Cd$_3$SnSe$_4$ [#121]; PET-OMat-S (machine-learned potential); average volume per atom 32.1 A^3/atom
Sr$_2$Mn$_2$OTe$_2$F$_2$ [#139]; SevenNet-l3i5 (machine-learned potential); average volume per atom 20.7 A^3/atom
Ru7Al [Fm-3m]; OFR2; average volume per atom 13.5 A^3/atom
HgCd3O4 [Pmmm], -1.5% uniaxial strain along [010]; optB88-vdW; average volume per atom 13.8 A^3/atom
Ca$_2$AlNbO$_6$ [#225]; MACE-MPA-0 (machine-learned potential); average volume per atom 11.7 A^3/atom
ZrTiO$_4$ [#7]; HSE06; average volume per atom 10.9 A^3/atom
Ba$_3$SrAsBiO [#44]; SevenNet-l3i5 (machine-learned potential); average volume per atom 35.3 A^3/atom
Pt [Im-3m]; MEAM (force field); average volume per atom 14.7 A^3/atom [measured: Pt (Fm-3m): volume 15.09 Å³/atom (diffraction)]
BaSrPdSi [R3m]; rev-vdW-DF2; average volume per atom 34.5 A^3/atom
InAlPAs [#160], at p = 1 GPa; PBEsol; average volume per atom 23.7 A^3/atom
Y2NiZnSi2 [Pmm2], at 7.5 GPa; PET-OMat-S (machine-learned potential) (remark: doubtful: it relaxed to a cell whose proportions differ from the given one's by over 8%); average volume per atom 17.3 A^3/atom
Ba$_2$Ag$_6$SnPb [#38]; optPBE-vdW; average volume per atom 27.4 A^3/atom
Mo$_3$TiC$_2$Ge$_2$ [#156]; PBEsol; average volume per atom 13.0 A^3/atom
Hf$_2$Ti$_2$BiSb [#107]; HSE03; average volume per atom 20.7 A^3/atom
BiSbTe$_3$ [#10], at p = 0.5 GPa; HSE06+D3(BJ); average volume per atom 31.0 A^3/atom
LaPtAs [#109]; rev-vdW-DF2; average volume per atom 22.6 A^3/atom